Relaxed structures from a DFT study of Rh on Si's site in HfSiO4 (I41/amd)

They can include metastable forms and reference structures, such as a clean host or a free molecule. Learned potentials proposed many of the starting structures, and made any amorphous part.

A periodic cell (Hf16O64RhSi15, charge -4, net moment 1 μB), relaxed in DD-RSH-CAM with forces of up to 0.21 eV/Å left:
96
Lattice="6.5812 -6.5812 5.9708 6.5812 6.5812 5.9708 -6.5812 -6.5812 5.9708" pbc="T T T"
O 1.208 -1.67 2.7
O -1.217 -1.587 2.695
Si -0.006 -1.632 3.756
Hf 3.149 1.578 3.825
O 3.28 -2.877 4.185
O 3.242 -0.485 4.177
O -0.089 -2.865 4.814
O 0.078 -0.487 4.878
Hf -0.059 -4.956 5.246
Si 3.245 -1.685 5.255
O -2.101 -5.157 5.597
O 4.458 -4.975 5.644
O 2.066 -4.964 5.671
O -4.434 -4.818 5.674
O 2.054 1.628 5.7
O 4.47 1.623 5.707
O 2.046 -1.689 6.328
O 4.449 -1.612 6.316
Si 3.283 -4.95 6.737
Hf -0.088 -1.673 6.732
Hf 6.553 -1.707 6.677
Hf 6.574 5.06 6.721
Si -3.253 -4.74 6.838
Si 3.264 1.634 6.772
O 6.684 -6.192 7.037
O 6.418 -3.612 6.965
O 0.124 -3.766 7.138
O -2.41 -3.367 7.114
O -0.022 -6.158 7.171
O 6.553 0.448 7.15
O 6.558 2.868 7.163
O 3.279 -6.161 7.795
O -3.171 -6.103 7.817
O 3.297 -3.743 7.81
O 3.252 0.423 7.832
O 3.268 2.851 7.829
Hf -3.311 -8.183 8.217
Hf 3.292 -8.221 8.232
Si -0.009 -4.938 8.244
O 8.941 -4.003 8.152
Hf 3.258 -1.665 8.227
Si 6.557 1.654 8.216
O -1.229 -8.201 8.619
O 1.191 -8.203 8.606
O 1.182 -1.692 8.639
O -1.228 -1.642 8.626
O 7.747 -1.635 8.638
Rh 7.163 -4.63 8.741
O 5.318 -1.63 8.678
O -1.229 -4.895 9.307
O 1.19 -4.947 9.318
O 5.343 1.636 9.279
O 7.737 1.652 9.325
O 5.323 -5.019 9.524
Si -0.013 -8.194 9.68
Si -0.029 -1.658 9.701
Si 6.552 -1.659 9.71
Hf 9.858 1.592 9.734
Hf 3.372 -4.949 9.756
Hf 3.274 1.635 9.807
O 3.374 -9.401 10.15
O 3.16 -7.021 10.089
O 3.217 -0.472 10.124
O 3.26 -2.861 10.153
O 9.914 -2.884 10.156
O 9.854 -0.461 10.169
O -0.002 -9.405 10.697
O -0.022 -0.448 10.735
O -0.03 -6.998 10.76
O -0.025 -2.853 10.781
O 6.559 -2.834 10.824
O 6.582 -0.452 10.792
Si 3.313 -8.175 11.205
Hf 6.485 -4.991 11.238
Hf -0.031 -4.917 11.215
Si 3.275 -1.652 11.213
Si 9.873 -1.665 11.21
Hf 0.017 -11.503 11.398
O 2.026 -4.946 11.671
O 4.416 -4.928 11.748
O 4.522 -7.796 12.173
O 2.095 -8.27 12.262
O 4.488 -1.666 12.272
O 8.66 -1.684 12.278
O 11.059 -1.656 12.303
O 2.092 -1.649 12.302
Hf 6.572 -1.661 12.693
Si 3.199 -4.963 12.778
O 6.608 -6.169 13.191
O 6.571 -3.725 13.178
O 3.176 -6.167 13.845
O 3.221 -3.726 13.818
Hf 3.255 -8.447 14.122
Si 6.572 -4.946 14.248
O 5.329 -4.946 15.261
O 7.787 -4.933 15.307

A periodic cell (Hf16O64RhSi15, charge -1, net moment 2 μB), relaxed in DD-RSH-CAM:
96
Lattice="6.5812 -6.5812 5.9708 6.5812 6.5812 5.9708 -6.5812 -6.5812 5.9708" pbc="T T T"
O 1.175 -1.581 2.623
O -1.229 -1.624 2.675
Si -0.007 -1.63 3.725
Hf 3.269 1.668 3.787
O 3.262 -2.824 4.129
O 3.279 -0.423 4.162
O 0.001 -2.858 4.78
O 0.071 -0.471 4.847
Hf -0.006 -4.936 5.221
Si 3.291 -1.638 5.22
O -4.472 -5.014 5.594
O 4.46 -4.857 5.596
O -2.085 -4.945 5.661
O 2.071 -4.927 5.661
O 4.509 1.651 5.66
O 2.104 1.622 5.755
O 2.105 -1.667 6.311
O 4.505 -1.65 6.278
Si -3.313 -4.936 6.716
Si 3.299 -4.936 6.716
Hf 0.01 -1.659 6.696
Hf 6.596 -1.658 6.654
Hf 6.551 4.951 6.655
O 6.33 -6.209 6.835
O 6.825 -3.66 6.833
Si 3.328 1.636 6.765
O -0.01 -6.136 7.117
O -0.004 -3.736 7.117
O 6.58 0.44 7.14
O 6.569 2.852 7.141
O 3.304 -6.158 7.766
O -3.363 -6.118 7.817
O 3.349 -3.754 7.818
O -3.319 -3.714 7.766
O 3.35 0.42 7.822
O 3.325 2.845 7.831
Hf -3.322 -8.202 8.207
Hf 3.285 -8.225 8.204
Si -0.007 -4.936 8.201
Rh 6.567 -4.929 8.206
Hf 3.308 -1.669 8.205
Si 6.574 1.646 8.21
O -1.232 -8.16 8.589
O 1.192 -8.186 8.581
O -1.206 -1.687 8.581
O 1.219 -1.712 8.59
O 5.392 -1.711 8.594
O 7.797 -1.666 8.645
O -1.214 -4.929 9.271
O 1.199 -4.942 9.272
O 5.375 1.643 9.295
O 7.774 1.648 9.295
Si -0.017 -8.181 9.647
O 5.298 -5.186 9.579
O 7.848 -4.692 9.577
Si 0.003 -1.69 9.647
Si 6.575 -1.661 9.695
Hf 3.297 1.629 9.716
Hf 9.852 1.661 9.719
Hf 3.296 -4.958 9.756
O 3.271 -9.444 10.136
O 3.236 -7.038 10.111
O 3.289 -2.867 10.133
O 9.911 -2.834 10.111
O 3.306 -0.467 10.1
O 9.879 -0.427 10.136
O -0.031 -9.406 10.657
O 0.016 -0.465 10.656
O -0.001 -7 10.752
O -0.013 -2.871 10.752
O 6.496 -2.821 10.816
O 6.565 -0.433 10.751
Hf -0.007 -11.518 11.127
Si 3.285 -8.228 11.191
Hf -0.008 -4.935 11.191
Si 3.277 -1.652 11.191
Si 9.864 -1.644 11.191
Hf 6.575 -4.936 11.256
O 2.058 -4.942 11.631
O 4.463 -4.912 11.726
O 4.501 -8.213 12.247
O 8.647 -1.659 12.246
O 2.062 -1.64 12.249
O 2.096 -8.179 12.272
O 11.054 -1.692 12.271
O 4.462 -1.623 12.283
Si 3.239 -4.926 12.736
Hf 6.559 -1.632 12.665
O 6.578 -6.157 13.128
O 6.571 -3.715 13.127
O 3.243 -6.135 13.802
O 3.217 -3.711 13.793
Hf 3.283 -8.228 14.178
Si 6.574 -4.936 14.176
O 5.353 -4.932 15.225
O 7.795 -4.939 15.226

A periodic cell (Hf16O64RhSi15, charge +1, net moment 2 μB), relaxed in DD-RSH-CAM:
96
Lattice="6.5812 -6.5812 5.9708 6.5812 6.5812 5.9708 -6.5812 -6.5812 5.9708" pbc="T T T"
O -1.196 -1.602 2.646
O 1.196 -1.601 2.646
Si 0 -1.629 3.734
Hf 3.368 1.645 3.763
O 3.288 -2.843 4.146
O 3.301 -0.431 4.156
O 0 -2.848 4.794
O 0 -0.438 4.83
Hf 0 -4.936 5.225
Si 3.295 -1.642 5.225
O -4.499 -4.937 5.622
O 4.499 -4.937 5.621
O -2.088 -4.936 5.656
O 2.089 -4.936 5.656
O 2.106 1.645 5.694
O 4.518 1.645 5.654
O 2.094 -1.649 6.303
O 4.506 -1.636 6.293
Si -3.307 -4.937 6.716
Si 3.307 -4.937 6.715
Hf 0 -1.663 6.707
Hf 6.582 -1.569 6.686
Si 3.318 1.645 6.744
Hf 6.582 4.86 6.688
O 6.58 -6.161 6.926
O 6.58 -3.707 6.922
O 0 -6.138 7.121
O 0.001 -3.735 7.121
O 6.582 0.451 7.145
O 6.582 2.84 7.145
O -3.334 -6.133 7.804
O 3.334 -6.133 7.804
O -3.336 -3.741 7.805
O 3.336 -3.741 7.804
O 3.326 0.437 7.811
O 3.326 2.852 7.811
Hf -3.292 -8.225 8.21
Hf 3.293 -8.225 8.21
Si 0.001 -4.936 8.19
Rh 6.583 -4.932 8.21
Hf 3.293 -1.648 8.21
Si 6.582 1.645 8.23
O -1.207 -8.192 8.609
O 1.208 -8.191 8.609
O -1.207 -1.681 8.61
O 1.207 -1.681 8.61
O 5.386 -1.69 8.616
O 7.777 -1.69 8.616
O -1.194 -4.936 9.275
O 1.195 -4.936 9.275
O 5.38 1.645 9.299
O 7.783 1.645 9.299
O 5.355 -4.941 9.496
O 7.809 -4.942 9.497
Si 0 -8.2 9.676
Hf 3.215 -4.937 9.733
Si 0 -1.672 9.677
Si 6.582 -1.663 9.704
Hf 3.308 1.645 9.714
Hf 9.855 1.645 9.714
O 3.293 -9.424 10.117
O 3.282 -7.012 10.127
O 3.281 -2.861 10.127
O 9.882 -2.861 10.127
O 3.293 -0.449 10.117
O 9.87 -0.449 10.117
O 0 -9.411 10.725
O 0 -0.461 10.727
O 0 -6.999 10.766
O 0 -2.872 10.767
O 6.582 -2.855 10.797
O 6.582 -0.444 10.765
Hf 0 -11.517 11.067
Si 3.287 -8.224 11.195
Hf 0 -4.936 11.195
Si 3.287 -1.649 11.195
Si 9.876 -1.649 11.195
Hf 6.582 -4.938 11.324
O 2.064 -4.936 11.624
O 4.476 -4.936 11.665
O 2.076 -8.217 12.264
O 4.488 -8.23 12.274
O 2.076 -1.655 12.264
O 11.087 -1.655 12.264
O 4.488 -1.644 12.273
O 8.675 -1.644 12.273
Si 3.265 -4.936 12.714
Hf 6.582 -1.629 12.677
O 6.582 -6.15 13.128
O 6.582 -3.723 13.127
O 3.256 -6.144 13.781
O 3.256 -3.729 13.781
Hf 3.289 -8.229 14.181
Si 6.582 -4.936 14.181
O 5.368 -4.936 15.234
O 7.795 -4.936 15.234

A periodic cell (Hf16O64RhSi15, charge -3), relaxed in DD-RSH-CAM:
96
Lattice="6.5812 -6.5812 5.9708 6.5812 6.5812 5.9708 -6.5812 -6.5812 5.9708" pbc="T T T"
O -1.229 -1.639 2.675
O 1.192 -1.609 2.659
Si -0.012 -1.648 3.727
Hf 3.161 1.637 3.773
O 3.268 -2.846 4.15
O 3.309 -0.454 4.164
O 0.009 -2.878 4.78
O -0.013 -0.506 4.856
Hf 0.013 -4.952 5.215
Si 3.286 -1.652 5.229
O -4.39 -5.153 5.548
O 4.454 -4.919 5.589
O 2.082 -4.96 5.655
O -2.048 -4.935 5.666
O 4.508 1.647 5.675
O 2.097 1.646 5.781
O 2.079 -1.646 6.297
O 4.472 -1.65 6.316
Hf 6.608 -1.72 6.615
Si -3.293 -4.963 6.714
Si 3.31 -4.941 6.73
O 7.293 -3.549 6.663
Hf -0.003 -1.646 6.715
Hf 6.566 5.111 6.706
Si 3.33 1.643 6.769
O 6.51 -6.109 6.99
O 0.005 -6.145 7.109
O 0.007 -3.737 7.129
O 6.579 2.867 7.146
O 6.563 0.432 7.152
O -3.302 -3.725 7.747
O -3.288 -6.154 7.796
O 3.276 -6.164 7.776
O 3.184 -3.728 7.784
O 3.351 0.42 7.825
O 3.341 2.853 7.837
Rh 6.043 -4.223 8.004
Hf -3.322 -8.207 8.207
Hf 3.284 -8.218 8.213
Si -0.019 -4.946 8.208
Hf 3.282 -1.685 8.204
Si 6.584 1.653 8.199
O 1.183 -8.204 8.607
O -1.239 -8.127 8.553
O 5.406 -1.904 8.603
O -1.21 -1.673 8.609
O 1.21 -1.675 8.61
O 7.816 -1.618 8.643
O 1.179 -4.959 9.283
O -1.222 -4.938 9.269
O 5.385 1.645 9.294
O 7.782 1.638 9.293
O 7.85 -5.007 9.513
Si -0.057 -8.173 9.641
O 5.208 -5.035 9.556
Si -0.001 -1.673 9.679
Si 6.605 -1.709 9.686
Hf 3.3 1.615 9.715
Hf 9.886 1.639 9.722
Hf 3.286 -4.964 9.79
O 3.277 -7.057 10.097
O 3.232 -2.872 10.137
O 9.87 -2.848 10.122
O 3.369 -0.496 10.077
O 9.876 -0.45 10.134
O 3.256 -9.454 10.164
O -0.203 -9.399 10.626
O -0.01 -6.999 10.747
O 0.02 -0.454 10.704
O 6.532 -0.464 10.724
O -0.007 -2.864 10.754
O 6.61 -2.849 10.818
Hf 6.594 -4.98 11.098
Si 3.298 -8.222 11.199
Hf -0.031 -4.916 11.198
Si 3.28 -1.661 11.189
Si 9.868 -1.653 11.198
Hf 0.042 -11.503 11.274
O 2.045 -4.956 11.656
O 4.455 -4.961 11.742
O 4.508 -8.245 12.261
O 2.124 -8.055 12.265
O 4.482 -1.675 12.254
O 8.66 -1.653 12.267
O 11.063 -1.656 12.273
O 2.081 -1.616 12.261
Si 3.239 -4.943 12.747
Hf 6.566 -1.671 12.667
O 6.594 -6.166 13.128
O 6.563 -3.708 13.14
O 3.249 -6.141 13.824
O 3.222 -3.716 13.793
Hf 3.275 -8.24 14.175
Si 6.577 -4.939 14.179
O 5.351 -4.961 15.22
O 7.806 -4.925 15.23

A periodic cell (Hf16O64RhSi15, charge -3), relaxed in DD-RSH-CAM with forces of up to 0.16 eV/Å left:
96
Lattice="6.5812 -6.5812 5.9708 6.5812 6.5812 5.9708 -6.5812 -6.5812 5.9708" pbc="T T T"
O -1.233 -1.64 2.679
O 1.195 -1.621 2.657
Si -0.009 -1.644 3.723
Hf 3.153 1.644 3.762
O 3.278 -2.846 4.148
O 3.294 -0.449 4.162
O 0.007 -2.873 4.781
O 0.017 -0.5 4.854
Hf 0.015 -4.947 5.223
Si 3.291 -1.652 5.226
O -4.389 -5.13 5.544
O 4.48 -4.908 5.617
O -2.045 -4.936 5.667
O 2.093 -4.943 5.661
O 4.503 1.645 5.672
O 2.094 1.641 5.756
O 2.089 -1.657 6.298
O 4.482 -1.661 6.307
Hf 6.605 -1.718 6.635
Si -3.291 -4.959 6.711
Si 3.315 -4.947 6.734
O 7.246 -3.556 6.666
Hf 0.003 -1.651 6.708
Hf 6.569 5.072 6.679
Si 3.32 1.642 6.759
O 6.55 -6.172 6.935
O 0.005 -6.142 7.117
O 0.008 -3.74 7.125
O 6.582 0.438 7.14
O 6.576 2.859 7.145
O -3.307 -3.722 7.744
O 3.271 -6.17 7.774
O -3.305 -6.148 7.796
O 3.271 -3.737 7.797
O 3.332 0.423 7.816
O 3.329 2.85 7.829
Rh 6.091 -4.277 8.087
Hf -3.325 -8.207 8.205
Hf 3.284 -8.22 8.21
Si -0.022 -4.944 8.211
Hf 3.295 -1.674 8.205
Si 6.588 1.647 8.2
O 1.182 -8.206 8.601
O -1.24 -8.129 8.554
O -1.214 -1.688 8.595
O 1.21 -1.699 8.596
O 5.375 -1.704 8.623
O 7.809 -1.626 8.646
O 1.179 -4.952 9.282
O -1.23 -4.936 9.267
O 5.387 1.636 9.293
O 7.783 1.639 9.298
O 7.824 -4.934 9.488
Si -0.054 -8.179 9.641
O 5.198 -5.118 9.602
Si -0.003 -1.692 9.661
Si 6.589 -1.673 9.687
Hf 3.302 1.615 9.708
Hf 9.889 1.643 9.731
Hf 3.279 -4.966 9.803
O 3.256 -7.059 10.1
O 3.255 -2.869 10.134
O 9.87 -2.846 10.116
O 3.33 -0.484 10.086
O 9.883 -0.444 10.141
O 3.256 -9.456 10.159
O -0.187 -9.407 10.62
O -0.009 -7.004 10.747
O -0.01 -2.875 10.747
O 0.02 -0.467 10.668
O 6.561 -2.833 10.807
O 6.569 -0.448 10.751
Hf 6.579 -4.967 11.119
Si 3.293 -8.226 11.198
Hf -0.035 -4.927 11.199
Si 3.281 -1.659 11.188
Si 9.866 -1.655 11.196
Hf 0.058 -11.525 11.264
O 2.045 -4.951 11.656
O 4.454 -4.945 11.766
O 4.508 -8.238 12.253
O 2.122 -8.07 12.271
O 4.481 -1.656 12.254
O 8.657 -1.661 12.263
O 11.06 -1.668 12.271
O 2.084 -1.642 12.26
Hf 6.566 -1.66 12.665
Si 3.229 -4.939 12.758
O 6.595 -6.169 13.128
O 6.565 -3.71 13.136
O 3.24 -6.141 13.83
O 3.215 -3.716 13.805
Hf 3.271 -8.24 14.176
Si 6.575 -4.94 14.178
O 5.347 -4.965 15.218
O 7.803 -4.927 15.231

A periodic cell (Hf16O64RhSi15, charge +2, net moment 3 μB), relaxed in DD-RSH-CAM with forces of up to 0.19 eV/Å left:
96
Lattice="6.5812 -6.5812 5.9708 6.5812 6.5812 5.9708 -6.5812 -6.5812 5.9708" pbc="T T T"
O -1.191 -1.616 2.648
O 1.196 -1.581 2.669
O 1.317 1.171 3.498
Si -0.009 -1.667 3.748
Hf 3.449 1.63 3.775
O 3.278 -2.852 4.153
O 3.315 -0.439 4.163
O -0.009 -2.905 4.783
O -0.019 -0.526 4.904
Hf -0.007 -4.944 5.217
Si 3.279 -1.65 5.232
O 4.501 -4.977 5.639
O -4.555 -4.955 5.681
O -2.109 -4.928 5.662
O 2.08 -4.937 5.658
O 2.077 1.669 5.656
O 4.511 1.663 5.659
O 2.078 -1.666 6.316
O 4.488 -1.608 6.286
Si -3.322 -4.951 6.73
Si 3.299 -4.946 6.724
Hf 6.572 -1.503 6.651
Si 3.284 1.658 6.729
Hf 6.583 4.884 6.725
Hf 0 -1.681 6.759
O 6.399 -3.575 6.964
O 0.009 -6.114 7.13
O 6.616 -5.971 7.122
O 0.008 -3.73 7.119
O 6.576 0.516 7.105
O 6.591 2.884 7.179
O -3.26 -6.152 7.807
O 3.274 -6.15 7.796
O -3.417 -3.767 7.839
O 3.356 -3.748 7.813
O 3.269 0.451 7.801
O 3.319 2.856 7.807
Hf -3.294 -8.235 8.226
Hf 3.305 -8.226 8.218
Si 0.038 -4.908 8.203
Hf 3.293 -1.638 8.205
Si 6.572 1.658 8.235
Rh 6.708 -4.567 8.425
O 7.791 -1.551 8.527
O -1.2 -8.164 8.629
O 1.208 -8.163 8.628
O 5.368 -1.559 8.567
O -1.204 -1.651 8.651
O 1.203 -1.64 8.65
O -1.158 -4.898 9.284
O 1.225 -4.903 9.284
O 5.374 1.602 9.312
O 7.764 1.598 9.317
O 5.372 -5.26 9.426
Si 6.596 -1.713 9.584
Si 0.005 -8.153 9.697
Hf 3.259 -4.945 9.714
Si 0 -1.603 9.727
Hf 3.287 1.641 9.704
Hf 9.849 1.635 9.72
O 3.301 -9.438 10.118
O 3.299 -7.024 10.132
O 6.68 -3.274 10.071
O 3.324 -2.855 10.125
O 9.864 -2.864 10.122
O 9.857 -0.452 10.125
O 3.289 -0.438 10.135
O 0.005 -9.363 10.733
O 0.001 -6.942 10.758
O 0.007 -2.817 10.809
O 6.587 -0.703 10.832
O -0.008 -0.4 10.807
Hf -0.033 -11.422 11.103
Si 3.299 -8.237 11.198
Hf 0.026 -4.883 11.214
Si 9.862 -1.656 11.202
Si 3.307 -1.649 11.204
Hf 6.526 -5.088 11.316
O 2.079 -4.92 11.618
O 4.481 -4.936 11.659
O 2.079 -8.217 12.243
O 4.489 -8.263 12.298
O 4.519 -1.696 12.278
O 8.652 -1.699 12.276
O 2.09 -1.628 12.283
O 11.08 -1.63 12.275
Si 3.265 -4.931 12.716
Hf 6.589 -1.572 12.788
O 6.566 -3.702 13.031
O 6.562 -6.133 13.159
O 3.28 -6.137 13.782
O 3.241 -3.729 13.787
Hf 3.289 -8.216 14.175
Si 6.571 -4.872 14.168
O 5.364 -4.86 15.232
O 7.775 -4.86 15.236

A periodic cell (Hf16O64RhSi15, charge +3), relaxed in HSE06 with forces of up to 0.46 eV/Å left:
96
Lattice="6.5812 -6.5812 5.9708 6.5812 6.5812 5.9708 -6.5812 -6.5812 5.9708" pbc="T T T"
O -1.199 -1.609 2.644
O 1.2 -1.573 2.657
O 1.396 1.204 3.308
Si -0.006 -1.659 3.742
Hf 3.477 1.655 3.762
O 3.277 -2.851 4.15
O 3.303 -0.416 4.164
O -0.002 -2.888 4.794
O -0.007 -0.471 4.866
Hf -0.005 -4.941 5.213
Si 3.283 -1.641 5.232
O -2.097 -4.931 5.647
O 2.079 -4.923 5.646
O 2.057 1.657 5.624
O 4.531 -4.964 5.67
O -4.568 -4.949 5.702
O 4.512 1.671 5.657
O 2.073 -1.653 6.316
O 4.505 -1.623 6.29
Si -3.303 -4.938 6.727
Si 3.291 -4.945 6.727
Hf 6.582 -1.467 6.679
Si 3.272 1.657 6.718
Hf 6.581 4.883 6.723
Hf 0.003 -1.681 6.755
O 0.01 -6.116 7.128
O 6.611 -6.002 7.095
O 0.007 -3.72 7.111
O 6.492 -3.608 7.072
O 6.581 0.518 7.111
O 6.591 2.892 7.173
O -3.24 -6.15 7.806
O 3.219 -6.157 7.796
O -3.364 -3.744 7.831
O 3.362 -3.742 7.822
O 3.262 0.447 7.793
O 3.301 2.86 7.8
Hf -3.294 -8.235 8.225
Hf 3.296 -8.225 8.219
Si 0.032 -4.902 8.197
Hf 3.287 -1.632 8.207
Si 6.575 1.671 8.239
Rh 6.655 -4.665 8.44
O 7.798 -1.572 8.547
O -1.209 -1.651 8.646
O 1.21 -1.65 8.645
O 5.365 -1.557 8.562
O -1.209 -8.184 8.656
O 1.208 -8.193 8.657
O 5.294 -5.342 9.303
O -1.155 -4.896 9.292
O 1.212 -4.891 9.293
O 5.37 1.609 9.312
O 7.774 1.603 9.32
Si 6.586 -1.736 9.592
Si 0 -8.177 9.733
Hf 3.196 -4.933 9.719
Si 0.001 -1.612 9.722
Hf 3.296 1.643 9.7
Hf 9.848 1.641 9.72
O 6.621 -3.345 10.044
O 3.301 -9.442 10.121
O 3.299 -7.007 10.131
O 3.33 -2.859 10.128
O 9.851 -2.865 10.127
O 3.292 -0.427 10.132
O 9.856 -0.435 10.129
O -0.005 -9.382 10.804
O 0.002 -6.94 10.775
O 0 -2.825 10.809
O 6.583 -0.729 10.842
O -0.003 -0.398 10.8
Hf -0.021 -11.461 11.087
Si 3.301 -8.229 11.199
Hf 0.018 -4.878 11.218
Si 3.31 -1.642 11.208
Si 9.852 -1.647 11.208
Hf 6.535 -5.074 11.36
O 2.072 -4.917 11.619
O 4.493 -4.925 11.633
O 2.077 -8.212 12.257
O 4.506 -8.239 12.292
O 4.527 -1.699 12.291
O 8.633 -1.709 12.285
O 2.084 -1.621 12.284
O 11.08 -1.617 12.279
Si 3.274 -4.926 12.71
Hf 6.585 -1.565 12.81
O 6.569 -3.701 13.032
O 6.57 -6.136 13.167
O 3.293 -6.137 13.779
O 3.25 -3.72 13.785
Hf 3.298 -8.21 14.179
Si 6.574 -4.87 14.181
O 5.358 -4.856 15.242
O 7.784 -4.857 15.248

A periodic cell (Hf16O64RhSi15, charge -5), relaxed in HSE06 with forces of up to 0.20 eV/Å left:
96
Lattice="6.5812 -6.5812 5.9708 6.5812 6.5812 5.9708 -6.5812 -6.5812 5.9708" pbc="T T T"
O 1.185 -1.736 2.606
O -1.56 -2.533 3.354
Si -0.178 -1.67 3.589
Hf 3.205 1.676 3.722
O 3.305 -2.814 4.095
O 3.314 -0.414 4.1
O 0.27 -2.827 4.834
O -0.075 -0.482 4.756
Hf 0.06 -4.866 5.185
Si 3.323 -1.614 5.177
O -4.422 -5.003 5.535
O 4.466 -4.806 5.467
O 2.12 -4.941 5.62
O -2.037 -4.837 5.616
O 4.533 1.676 5.617
O 2.113 1.667 5.694
O 4.542 -1.614 6.237
O 2.146 -1.56 6.278
Hf 6.628 -1.741 6.643
Hf 0.044 -1.616 6.59
Hf 6.65 5.229 6.604
Si -3.285 -4.916 6.672
Si 3.384 -4.915 6.678
Si 3.341 1.679 6.71
O 6.731 -3.667 6.917
O 0.012 -6.095 7.078
O 0.035 -3.682 7.112
O 6.623 0.441 7.085
O 6.554 2.877 7.089
Rh 6.318 -5.552 7.61
O -3.235 -6.128 7.741
O -3.313 -3.69 7.727
O 3.329 -3.67 7.72
O 3.252 -6.118 7.751
O 3.387 0.456 7.765
O 3.322 2.891 7.777
Hf -3.331 -8.185 8.176
Hf 3.542 -8.182 8.245
Si 0.027 -4.901 8.181
Hf 3.343 -1.612 8.164
Si 6.599 1.658 8.152
O 5.619 -7.282 8.282
O 1.256 -8.115 8.523
O -1.183 -1.621 8.546
O -1.199 -8.154 8.559
O 1.264 -1.616 8.551
O 5.412 -1.641 8.583
O 7.848 -1.622 8.618
O -1.192 -4.894 9.237
O 1.24 -4.887 9.242
O 7.829 1.678 9.231
O 5.427 1.513 9.27
O 7.897 -4.919 9.413
O 5.297 -4.775 9.403
Si 0.049 -8.135 9.602
Si 0.041 -1.625 9.607
Hf 3.397 -4.905 9.692
Si 6.621 -1.623 9.664
Hf 3.337 1.744 9.668
Hf 9.904 1.684 9.655
O 3.355 -7.009 10.105
O 3.291 -2.804 10.078
O 9.937 -2.821 10.062
O 3.358 -0.39 10.064
O 9.94 -0.408 10.083
O 2.854 -9.446 10.191
O 0.008 -9.356 10.643
O 0.039 -0.384 10.641
O 0.043 -6.941 10.695
O 0.049 -2.822 10.68
O 6.633 -0.399 10.732
O 6.611 -2.797 10.765
Hf 6.605 -4.932 10.97
Si 3.348 -1.591 11.144
Hf 0.037 -11.456 11.191
Si 3.264 -8.239 11.158
Hf 0.015 -4.88 11.163
Si 9.914 -1.628 11.156
O 2.087 -4.898 11.595
O 4.51 -4.915 11.652
O 4.504 -8.302 12.207
O 11.128 -1.675 12.219
O 2.14 -1.578 12.216
O 4.547 -1.614 12.219
O 8.689 -1.631 12.181
O 2.111 -8.079 12.286
Hf 6.651 -1.624 12.642
Si 3.29 -4.909 12.673
O 6.605 -6.147 13.028
O 6.617 -3.672 13.07
O 3.296 -6.124 13.744
O 3.284 -3.682 13.73
Hf 3.317 -8.212 14.135
Si 6.622 -4.923 14.09
O 7.858 -4.965 15.132
O 5.378 -4.918 15.131

A periodic cell (Hf16O64RhSi15, charge +3, net moment 2 μB), relaxed in DD-RSH-CAM with forces of up to 0.15 eV/Å left:
96
Lattice="6.5812 -6.5812 5.9708 6.5812 6.5812 5.9708 -6.5812 -6.5812 5.9708" pbc="T T T"
O 1.195 -1.619 2.648
O -1.19 -1.566 2.66
O 1.299 1.284 3.328
Si 0.009 -1.654 3.742
Hf 3.4 1.648 3.749
O 3.279 -2.851 4.149
O 3.282 -0.428 4.162
O 0.001 -2.876 4.795
O 0.011 -0.467 4.86
Hf 0.003 -4.927 5.214
Si 3.28 -1.645 5.226
O -2.088 -4.923 5.646
O 2.098 -4.929 5.649
O -4.527 -4.965 5.676
O 4.552 -4.954 5.694
O 2.096 1.651 5.67
O 4.508 1.663 5.655
O 2.08 -1.654 6.317
O 4.497 -1.627 6.281
Si -3.291 -4.945 6.727
Si 3.301 -4.938 6.724
Hf 6.582 -1.476 6.674
Si 3.31 1.655 6.744
Hf 6.585 4.86 6.718
Hf -0.001 -1.684 6.756
O 6.646 -3.618 7.047
O -0.011 -6.108 7.123
O 6.578 -6.009 7.114
O -0.013 -3.724 7.115
O 6.582 0.515 7.117
O 6.573 2.877 7.176
O -3.228 -6.151 7.794
O 3.254 -6.141 7.806
O -3.348 -3.748 7.82
O 3.351 -3.749 7.826
O 3.292 0.451 7.81
O 3.332 2.853 7.815
Hf -3.295 -8.226 8.22
Hf 3.294 -8.236 8.224
Si -0.036 -4.905 8.193
Hf 3.283 -1.627 8.204
Si 6.587 1.663 8.242
Rh 6.534 -4.62 8.455
O 5.369 -1.588 8.542
O 1.201 -1.653 8.645
O -1.202 -1.648 8.645
O 7.791 -1.59 8.556
O -1.199 -8.187 8.655
O 1.202 -8.178 8.655
O 5.19 -5.327 9.27
O -1.205 -4.899 9.29
O 1.144 -4.899 9.287
O 5.396 1.606 9.321
O 7.784 1.609 9.314
Si 6.574 -1.744 9.583
Si 0.001 -8.177 9.729
Hf 3.082 -4.926 9.732
Si -0.001 -1.615 9.723
Hf 3.314 1.644 9.722
Hf 9.866 1.645 9.704
O 6.537 -3.344 10.042
O 3.307 -9.422 10.122
O 3.279 -7 10.132
O 3.304 -2.86 10.127
O 9.843 -2.856 10.131
O 3.305 -0.444 10.131
O 9.867 -0.437 10.131
O 0.005 -9.376 10.796
O -0.001 -6.949 10.773
O -0.002 -2.827 10.805
O 6.582 -0.755 10.834
O 0.003 -0.409 10.799
Hf 0.015 -11.461 11.083
Si 3.3 -8.218 11.2
Hf -0.016 -4.883 11.222
Si 3.309 -1.649 11.208
Si 9.855 -1.645 11.209
Hf 6.636 -5.075 11.39
O 2.077 -4.913 11.63
O 4.521 -4.927 11.592
O 2.087 -8.198 12.258
O 4.504 -8.228 12.283
O 4.52 -1.704 12.284
O 8.646 -1.693 12.291
O 2.089 -1.627 12.278
O 11.076 -1.624 12.282
Si 3.313 -4.925 12.688
Hf 6.579 -1.557 12.811
O 6.594 -3.707 13.047
O 6.595 -6.13 13.177
O 3.321 -6.13 13.763
O 3.287 -3.729 13.769
Hf 3.294 -8.215 14.177
Si 6.59 -4.87 14.191
O 5.384 -4.863 15.248
O 7.797 -4.861 15.248
